crystal & space group & system & method & remark & result & observed \\
\hline
gamma-GaSe & No. 160 & at a (0001) biaxial strain of +2% & DFT-r2SCAN & - & theoretical largest eigenvalue gap in the neighborhood of the Fermi level 0.759 eV; theoretical electronic gap between occupied and empty levels 0.759 eV & unstrained GaSe (R3m): band gap 2.01 eV (295 K, photoluminescence peak) \\
Ge3 N7 Se1 Si3 & No. 146 & distant pair & r²SCAN+D3(BJ) & - & theoretical largest eigenvalue gap in the neighborhood of the Fermi level 1.082 eV; theoretical electronic gap between occupied and empty levels 0.000 eV & - \\
ordered Mo$_{0.5}$W$_{0.5}$Se$_{2}$ & No. 187 & substitutional S on the Se site (next to 3 W), on 1 of 16 sublattice sites & rev-vdW-DF2 & - & theoretical largest eigenvalue gap in the neighborhood of the Fermi level 0.762 eV; theoretical electronic gap between occupied and empty levels 0.762 eV & Mo0.5W0.5Se2 (monolayer, P63/mmc): optical gap 1.57 eV (monolayer, 300 K, photoluminescence) \\
NaCl-type CdS & - & neutral Cd-site vacancy, cell size N$_{atoms}$ = 32 & r²SCAN+D4 & - & theoretical largest eigenvalue gap in the neighborhood of the Fermi level 0.657 eV; theoretical electronic gap between occupied and empty levels 0.000 eV & undoped CdS (phase not stated): band gap 2.4 eV (bulk crystal) \\
Al1 In2 O6 Sc1 & No. 146 & substitutional Y on the Al site, on 1 of 4 sublattice sites & DFT-PBEsol & - & theoretical largest eigenvalue gap in the neighborhood of the Fermi level 2.605 eV; theoretical electronic gap between occupied and empty levels 2.605 eV & - \\
2H-WS$_{2}$ & - & substitutional P on the S site, on 1 of 16 sublattice sites & DFT (LDA) & - & theoretical largest eigenvalue gap in the neighborhood of the Fermi level 0.660 eV; theoretical electronic gap between occupied and empty levels 0.000 eV & undoped WS2 (2H, P63/mmc): band gap 1.4 eV (bulk, indirect) \\
Cd1 O6 Sn2 Zn1 & No. 146 & neutral Sn on the Zn site, cell size N$_{atoms}$ = 40 & DFT-PBE & - & theoretical largest eigenvalue gap in the neighborhood of the Fermi level 0.941 eV; theoretical electronic gap between occupied and empty levels 0.000 eV & - \\
Al2GeSiO7 & Cm & F substituting for O (site 5 of 5), 7.14% F & HSE06@PBE & - & theoretical largest eigenvalue gap in the neighborhood of the Fermi level 2.514 eV; theoretical electronic gap between occupied and empty levels 1.392 eV; net μ$_{spin}$ per cell 1 μ_B & - \\
ordered W$_{0.75}$Mo$_{0.25}$Se$_{2}$ & No. 187 & - & DFT-PBE & - & theoretical largest eigenvalue gap in the neighborhood of the Fermi level 0.803 eV; theoretical electronic gap between occupied and empty levels 0.803 eV & - \\
Li1 Na1 Nb2 O6 & No. 146 & neutral Li on the Na site, cell size N$_{atoms}$ = 40 & DFT-PBE & - & theoretical largest eigenvalue gap in the neighborhood of the Fermi level 3.239 eV; theoretical electronic gap between occupied and empty levels 3.239 eV & - \\
ordered AlP$_{0.75}$As$_{0.25}$ & No. 6 & neutral Al on the P site (site 1 of 3), cell size N$_{atoms}$ = 32 & PBE0@PBE & doubtful & theoretical largest eigenvalue gap in the neighborhood of the Fermi level 1.162 eV & - \\
ordered Mg$_{0.6}$Zn$_{0.4}$S & No. 139 & neutral S-site vacancy (next to 4 Mg and 2 Zn), cell size N$_{atoms}$ = 50 & DFT-PBEsol & - & theoretical largest eigenvalue gap in the neighborhood of the Fermi level 0.485 eV & - \\
ordered Sc$_{0.5}$Al$_{0.5}$N & No. 156 & substitutional P on the N site (next to 3 Al and 1 Sc), on 1 of 18 sublattice sites & DFT-PBE & - & theoretical largest eigenvalue gap in the neighborhood of the Fermi level 2.581 eV; theoretical electronic gap between occupied and empty levels 2.581 eV & - \\
CaCrF4 & I4/mcm & neutral F vacancy, 24-atom cell & HSEsol & - & theoretical largest eigenvalue gap in the neighborhood of the Fermi level 1.947 eV; theoretical electronic gap between occupied and empty levels 1.947 eV; net μ$_{spin}$ per cell 17 μ_B; largest atomic spin magnetic moment 4.083 μ_B & - \\
ordered AlAs$_{0.75}$Sb$_{0.25}$ & No. 25 & neutral As on the Sb site, cell size N$_{atoms}$ = 32 & TPSS & - & theoretical largest eigenvalue gap in the neighborhood of the Fermi level 1.073 eV; theoretical electronic gap between occupied and empty levels 1.073 eV & - \\
ferroelectric NaNO$_{2}$ & - & substitutional C on the N site, doped with 25% carbon & SCAN & - & theoretical largest eigenvalue gap in the neighborhood of the Fermi level 1.528 eV; theoretical electronic gap between occupied and empty levels 1.528 eV & undoped NaNO2 (Imm2): optical gap 3.14 eV (293.15 K, optical absorption edge) \\